Computed values

crystal  symmetry  case  method  remark  result  experiment
YScAsTe  R3m  -  LAK  -  mean atomic volume 25.9 Å3/atom  -
Ni₃AuIn₄  Im3̄m  -  HSE06  -  density of states within about 0.2 eV of the Fermi energy 0.228 states/eV per atom  -
InGa3AlP5  Cm  -  PBEsol  -  ΔE_f -0.39 eV per atom  -
NiPtBr6  R-3  -  r²SCAN  not the ground state  largest atomic spin magnetic moment 1.472 μ_B  -
PdNi₂Al  P4/mmm  at 7.5 gigapascals  HSE12  doubtful: the cell isn't fully relaxed  calculated E_g 0.00 eV  -
HfMoC  Fmmm  -  r2SCAN-L  -  mean atomic volume 13.1 Å3/atom  -
CZSiS  Pc  under uniaxial strain of -1% in the [100] direction  r²SCAN  -  static ε_r 8.7  -
Zr4CdGa  I422  +2% uniaxial strain along [110]  r²SCAN  without LO-TO splitting  top zone-centre optical mode 256 cm^-1  -
Zr4NiSn  I422  -  MACE-MPA-0 (machine-learned potential)  -  arithmetic mean of the Voigt and Reuss shear moduli 36.25 GPa; polycrystalline Young's modulus (Hill) 97.88 GPa; stiffness matrix element C11 157.8 GPa; stiffness matrix element C12 105.0 GPa; stiffness matrix element C13 74.93 GPa; stiffness matrix element C33 156.5 GPa  -
Mo₅W  P4/mmm  -  HSE06  -  ΔE_f 0.00 eV per atom  -
NaZnP  P6₃/mmc  -  DD-RSH-CAM  -  calculated E_g 1.96 eV  -
Fe₂CoGa  F4̄3m  -  LDA  -  calculated E_g 0.00 eV  -
Cd2SiS4  I-42m  +1% uniaxial strain along [100]  vdW-DF3-opt1  -  E_strained − E_unstrained 0.204 meV/atom; tension-positive uniaxial stress 0.281 GPa  -
Nb2CuC  R-3m  -  HSE06  -  Debye temperature from elastic constants 479.2 K  -
L12 AuPd3  Pm-3m  -  MS-PBEl  -  calculated E_g 0.00 eV  -
Al2S2Se  Imm2  -  PET-OMAD-S (machine-learned potential)  -  B_0 35 GPa  -
hcp elemental lithium  P6₃/mmc  -  PET-OMAD-S (machine-learned potential)  -  stiffness matrix element C44 4.72 GPa; Poisson's ratio (Hill) 0.344; polycrystalline P-wave velocity 5.756 km/s; polycrystalline shear wave velocity 2.810 km/s; Debye temperature from elastic constants 344.7 K  Debye temperature = 355 K (hcp, calorimetric, low-temperature limit); Li (Im-3m): longitudinal speed of sound = 6030 m/s; Li (bcc, Im-3m): Poisson's ratio = 0.36 (polycrystal, derived from measured elastic moduli); Li (cubic, Im-3m): transverse speed of sound = 2.706 km/s (0 K)
Cd₂Hg₂S₃Se  Pmm2  -  HSE06  -  calculated E_g 1.03 eV  -
La₂Au₄Zn₂GaSn  C222  -  PBEsol+D3(BJ)  -  density of states within about 0.2 eV of the Fermi energy 0.567 states/eV per atom  -
CdHgSe₂  P3m1  (3+3) SL  r²SCAN  -  mean atomic volume 29.2 Å3/atom  -
CdZnTe2  Pmc21  -  HSE06  -  calculated E_g 1.76 eV  -
Pt2Mo-type VNi₂  -  -  PET-OMat-S (machine-learned potential)  -  mean atomic volume 11.4 Å3/atom  volume = 11.57 Å³/atom (diffraction)
KTl₂TaSe₄  I4̄2m  -  N12  -  static ε_r 16.4  -
Ba₂Ag  P3̄m1  -  PBEsol  -  bulk resistivity at room temperature 50.3 uOhm cm  -
SnTa₂O₆  C2/c  -  r²SCAN  -  Γ-point frequency of the computational cell's topmost phonon branch 917.8 cm^-1  -
Cu3Au-type TiPt₃  -  at 12 gigapascals  HISS+SOC  without LO-TO splitting  top zone-centre optical mode 201 cm^-1  -
CsRbPdF4  Pmmm  -  N12  -  lowest ω_opt(Γ) (< 0 if imaginary) 33.86 cm^-1  -
FrCu₃S₂  P3̄m1  -  PBEsol  without LO-TO splitting  top zone-centre optical mode 436 cm^-1  -
ScZrRuPt  F4̄3m  (001) in-plane biaxial strain of +2%, no out-of-plane cell relaxation  BLYP  -  density of states within about 0.2 eV of the Fermi energy 0.785 states/eV per atom; mean magnitude of the group velocity on the Fermi surface 4.286 10⁵ m/s; E_strained − E_unstrained 12.23 meV/atom; mean in-plane stress σ_∥ (positive = tensile) 5.270 GPa  -
YCu₃Ga₂  Cmmm  -  PBEsol  -  mean atomic volume 15.2 Å3/atom  -
Ag₂SiS₃  Cc  at 4 gigapascals  HSE06  -  calculated minimum direct band gap 2.786 eV  -
BeAgAuGeS4  I-4  -  evGW0@PBEsol  -  calculated minimum direct band gap 1.402 eV  -